[r²SCAN+rVV10] GaAu2BaGe in F222: volume = 23 Å³ per atom
[r²SCAN+D3(BJ)] Cs2HfBr5I in I4mm: mean electronic relative permittivity = 3.227, long-wavelength refractive index (mean over directions) = 1.796, birefringence (extraordinary less ordinary index) = 0.029
[optB88-vdW] L11 PtCu in R-3m: density of states within about 0.2 eV of the Fermi level = 0.466 states/eV per atom, mean Fermi velocity = 6.934 10⁵ m/s
[PET-OMat-S (machine-learned potential)] SiSn in Pnnm: energy of formation = 0.1 eV per atom
[r²SCAN] Al2Pt4TiY in P-6m2: volume = 17 Å³ per atom
[AM05] MgAu2ZnSn in P3m1, on the lattice of MgAu2ZnAl: density of states within about 0.2 eV of the Fermi level = 0.179 states/eV per atom
[HISS] ordered Bi2Se0.5Te2.5 in R-3m: calculated band gap = 0.8 eV
[MACE-MPA-0 (machine-learned potential)] Zn2PCl2 in C2/m (remark: without LO-TO splitting): top optical phonon = 378 cm⁻¹
[HSE] CuMg2N2 in C2/m: energy of formation = -0.3 eV per atom
[PET-MAD-S 1.6+D3(BJ) (machine-learned potential)] antifluorite Na2Se in Fm-3m: energy of formation = -1.3 eV per atom [lab value: formation enthalpy = -332.2 kJ/mol (powder, 298.15 K, aqueous solution calorimetry)]
[GGA-PBEsol] ZnCsP in P6_3/mmc (remark: doubtful): mean electronic relative permittivity = 8.668, long-wavelength refractive index (mean over directions) = 2.944
[MACE-MPA-0 (machine-learned potential)] ReAgO4 in I-4: volume = 33 Å³ per atom [lab value: ReAgO4 (I41/a): volume = 14.18 Å³/atom (297 K, diffraction)]